DFT results

Crystal, Space group, Case, Method, Remark, Result, measured
(11-20)-oriented TaSiC2 surface, "R3m, rhombohedral", 4.8 Å film, PBEsol, -, work function 4.5 eV, -
Zr4PtZn, C2/m, "(100) surface, 16.1 Å film", PBE, doubtful: it includes the strain energy of another functional's geometry, surface energy 2.2 J/m2, -
(100)-oriented gallium(III) phosphate surface, "I-4, tetragonal", 7.4 Å film, HSE06@PBE, -, electron affinity 4.9 eV, -
MoWSeTe3, "P3m1, trigonal", "neutral missing Te atom (v_Te) (site 1 of 3), 24-atom cell, from the pure elements", PET-OMat-S (machine-learned potential), doubtful: it includes the strain energy of another functional's geometry, defect formation energy 2.4 eV, -
ZrSeTe, P-3m1, -, PET-OMAD-S (machine-learned potential), doubtful: it includes the strain energy of another functional's geometry, energy of formation -1.1 eV/atom, -
(110)-oriented Al5Ni4Pt surface, "P4/mmm, tetragonal", 6.1 Å film, r²SCAN, -, work function 4.8 eV, -
(100)-oriented MoWN2 surface, "Imm2, orthorhombic", 7.1 Å film, PET-MAD-S 1.6 (machine-learned potential), -, surface energy 2.1 J/m2, -
(0001)-oriented 4H-germanium surface, -, "6.7 Å film, hydrogen-capped", PBE, -, distance between the film's outermost nuclei other than H 4.044 Å; shortest distance between two atoms other than H 2.470 Å, -
Ba6N2BiAs, "Fm-3m, cubic", -, PET-MAD-S 1.6+D3(BJ) (machine-learned potential), -, bulk modulus 44 GPa, -
Os2CsO6, "I41/amd, tetragonal", "H substitutional on O (H_O), 1 in 24", r²SCAN, -, density of states within about 0.4 eV of the Fermi level 0.535 states/eV per atom, -
CeO2, I41/amd, "(001) surface, 5.9 Å film", MACE-MPA-0 (machine-learned potential), -, surface energy 0.7 J/m2, "CeO2 (Fm-3m): mean surface energy 1.16 J/m² (surface enthalpy, anhydrous surface, averaged over facets, calorimetry on nanoparticles)"
(100)-oriented TiWSi2 surface, "Imm2, orthorhombic", 6.2 Å film, PBEsol, -, density of states within about 0.2 eV of the Fermi level 0.623 states/eV per atom, -
(110)-oriented B1 strontium monoselenide surface, -, 11.0 Å film, SevenNet-l3i5 (machine-learned potential), -, surface energy 0.7 J/m2, -
(11-20)-oriented Ge3Si2C3 surface, "P3m1, trigonal", 4.9 Å film, PBE, -, work function 4.5 eV, -
MgZn2Te3, P3m1, "Ag substituting for Mg, 1 in 4", LDA, -, calculated widest gap near the Fermi level 1.001 eV; calculated gap between filled and empty levels 0.000 eV, -
indium(II) sulfide, "P63/mmc, hexagonal", "atomically thin sheet, 2 layers", PBE0@PBE, -, calculated band gap 2.8 eV, "bulk InS (orthorhombic, Pnnm): band gap 2.07 eV (4.2 K)"
(11-20)-oriented CdMgSSe surface, "P3m1, trigonal", 8.3 Å film, r²SCAN, -, surface energy 0.4 J/m2, -
K2B2ZrO6, "R-3m, rhombohedral", -, PBEsol, doubtful: it includes the strain energy of another functional's geometry, energy of formation -2.7 eV/atom, -
ScSbSeTe2, "R3m, rhombohedral", "I substitutional on Te (I_Te) (next to 3 Sc), 1 in 14", PBE+D3(BJ), -, substitution energy -0.4 eV, -
orthorhombic PtSi, Pnma, "(001) surface, 11.9 Å film", PBEsol, -, density of states within about 0.2 eV of the Fermi level 0.297 states/eV per atom, -
1T-titanium disulphide, "P-3m1, trigonal", "neutral Ti self-interstitial (Ti_i), under +1.5% of biaxial strain in the (0001) plane, 27-atom cell, S-rich", vdW-DF-cx, doubtful: it includes the strain energy of another functional's geometry, defect formation energy 1.9 eV, -
AlGaSbBi, I212121, -, PET-OMat-S+D3(BJ) (machine-learned potential), -, shear modulus (Hill average) 26.09 GPa; Young's modulus (Hill average) 65.95 GPa; highest zone-centre vibration of the computed cell 318.8 cm⁻¹; energy of mixing from Ga2SbBi and Al2SbBi in the I-42d structure 3.481 meV/atom, -
(111)-oriented CaF2-type nickel disilicide surface, -, 6.2 Å film, rev-vdW-DF2, -, work function 4.7 eV, NiSi2 (Fm-3m): work function 5.03 eV
rock-salt SrTe, Fm-3m, "(110) surface, 7.0 Å film", HSEsol, -, calculated smallest direct gap 1.656 eV, bulk SrTe (Fm-3m): smallest direct gap 3.6 eV (optical spectroscopy)